Crystal; Symmetry; System; Method; Remark; Result; experiment
BiGaO3; R3c; -; r2SCANh, of the electrons alone, at long wavelengths; -; "Δn 0.056; refractive index (RI) 2.282"; -
arsenopyrite-type RuSbTe; P21/c; -; strained cells' levels (r2SCAN, without spin-orbit coupling); -; conduction-band deformation potential 2.9 eV; -
HfZrC (31-1); C2/m; -; DFT-r2SCAN; -; surface energy σ 1.88 J/m²; -
CsSbO3; Ima2; spin polarization neglected; r2SCAN+rVV10; -; E_form -1.67 eV per atom; -
CuCd2(PO4)2; P-1; -; r2SCAN+U; -; mean atomic volume 12.6 Å³/atom; volume 12.51 Å³/atom (295 K, diffraction)
TiFePd6 (001); P4/mmm; -; r2SCAN+rVV10; -; surface energy σ 2.12 J/m²; -
Cu2GaAlTe4; I-4; -; r2SCAN+rVV10; -; E_form -0.36 eV per atom; -
Rb2GeSe3 (010); C2/m; -; r2SCAN+rVV10; -; surface energy σ 0.23 J/m²; -
Ho3Ni2Sn3; Cmcm; -; Meep, on r2SCAN; -; "dense-line contrast of the mask 93.2 %; mask ΔBF between two pitches 8.3 nm"; -
ordered CdSe0.8S0.2; R3m; -; DFT-HSE06; -; calculated band gap E_g 1.51 eV; -
CsErZnTe3 (010); Cmcm; -; r2SCAN+rVV10; 4f levels left out; valence band maximum below the vacuum level 2.61 eV; -
tetragonal spinel Mn3O4; -; -; r2SCAN+U; -; K_0 142 GPa; bulk modulus 137.4 GPa